DFT results

Task: estimate the PET-OMat-S (machine-learned potential) result for CoPdSi2 (space group P2_1).
Answer: lowest optical phonon at the zone centre (negative if imaginary) 97.11 cm⁻¹

Q: What does PBEsol give for α-LiGaO2 (space group R-3m)?
A: The theoretical smallest direct gap is 4.599 eV.
As measured, LiGaO2 (Pna21) has a band gap of 5.6 eV (powder, optical band gap).

Q: What does vdW-DF-cx give for Hf2ZrS3Se3 (space group P3m1)?
A: The theoretical widest gap near the Fermi level is 0.239 eV and the theoretical gap between filled and empty levels is 0.239 eV.

Task: estimate the PET-OMAD-S (machine-learned potential) result for ordered Hf0.5Zr0.5C (space group P4/mmm).
Answer: volume 12.5 Å³ per atom

Task: estimate the PW91 result for neutral O(i) in Si4Ge3C (space group P-43m) (32-atom cell, chemical potentials of the pure elements) (remark: doubtful: it includes the strain energy of another functional's geometry).
Answer: formation energy -1.97 eV

Q: What does PBEsol give for neutral V(Al) (site 1 of 4) in Al4HfZrC5 (space group R3m) (supercell size: 33 atoms) (remark: doubtful)?
A: The density of states within about 0.4 eV of the Fermi level is 0.289 states/eV per atom.

Q: What does PBE give for a 2D form of Hf2Sn2SeS3Te4?
A: The mean distance to the nearest neighbour is 2.677 Å, the height between the outermost atoms is 3.763 Å, the lattice constant a is 7.666 Å, the lattice constant b is 13.62 Å, the mean distance from Se to its 3 nearest neighbours is 2.750 Å and the mean distance from S to its 3 nearest neighbours is 2.619 Å.

Task: estimate the PBE+D3(BJ) result for HfSnS2Se2 (space group P3m1).
Answer: lattice constant a 3.702 Å and lattice constant c 12.00 Å